According to PBEsol, Ti2Si3C5 (Imm2) has a volume of 11.3 Å³/atom.
According to SevenNet-0 (machine-learned potential), ordered MgMnSi₀.₂₅Ge₀.₇₅ (I4mm, #107) has a volume of 15.9 Å³/atom.
According to PBEsol, HfZrPtN (P-6m2) has a volume of 15.2 Å³/atom.
At the r2SCAN level, PdPtAg₁₀ (C2/m, #12) shows a volume of 16.8 Å³/atom.
According to N12, CsK₂F₃ (P-3m1, #164) has a volume of 21.4 Å³/atom.
According to PBEsol, Li₃ReO₄ (I-42m, #121) has a volume of 10.8 Å³/atom.
According to MACE-MPA-0 (machine-learned potential), Ge₄Sn₂SeTe₅ (P3m1, #156) has a volume of 29.3 Å³/atom.
When unstrained Si (Ia-3) is measured, the volume is 18.26 Å³/atom (diffraction). At the GFN1-xTB (tight binding) level, BC8 Si (+3% uniaxial strain along [001]) shows a volume of 20.5 Å³/atom.
At the r2SCAN level, ordered Ru₂Ge₀.₅Si₀.₅ (P4/mmm, #123) shows a volume of 15.1 Å³/atom.
At the PBEsol level, Ag₂BiAsO₆ (C2, #5) (+1.2% uniaxial strain along [100]) shows a volume of 13.6 Å³/atom.
According to EAM (force field), MgPd₃Ag₂ (P-3m1, #164) has a volume of 16.7 Å³/atom.
According to PBEsol, ordered CdPbAs₀.₅PSb₀.₅ (C2, #5) has a volume of 29.3 Å³/atom.
At the MS1 level, Ti₂VC₂ (R-3m, #166) shows a volume of 11.4 Å³/atom.
According to r2SCAN+D4, InBSb₂ (P-4m2, #115) (-2% uniaxial strain along [100]) has a volume of 25.3 Å³/atom.
According to PBEsol, Pd₂CuSn (I4/mmm, #139) has a volume of 15.0 Å³/atom.
According to HSE06, SrRhSn (P4/nmm) (+1% uniaxial strain along [110]) has a volume of 25.9 Å³/atom.
According to LDA, In3GaSe3S (Cm) (+1.5% uniaxial strain along [001]) has a volume of 26.4 Å³/atom.
According to r2SCAN, ordered Ga₀.₂Al₀.₈N (Imm2, #44) (+1% uniaxial strain along [100]) has a volume of 10.7 Å³/atom.
At the TM level, NbZr₂CN₂ (Imm2, #44) shows a volume of 11.8 Å³/atom.
According to vdW-DF3-opt1, Sc₂SbBi (P6₃/mmc, #194) (at 4 GPa) has a volume of 24.3 Å³/atom.
At the r2SCAN level, Cs2YbCl4 (I4/mmm) (+1.5% biaxial strain in the (001) plane) shows a volume of 36.6 Å³/atom.
According to r2SCAN, ordered Al₁.₅Ga₀.₅SbBi (Fmm2, #42) (-2% uniaxial strain along [010]) has a volume of 30.4 Å³/atom.
At the r2SCAN level, La₆Al₃Zn₂Cd (Cmmm, #65) shows a volume of 27.8 Å³/atom.
At the LDA level, ordered Cd₀.₅Hg₀.₅Se₀.₂₅Te₀.₇₅ (R3m, #160) shows a volume of 32.0 Å³/atom.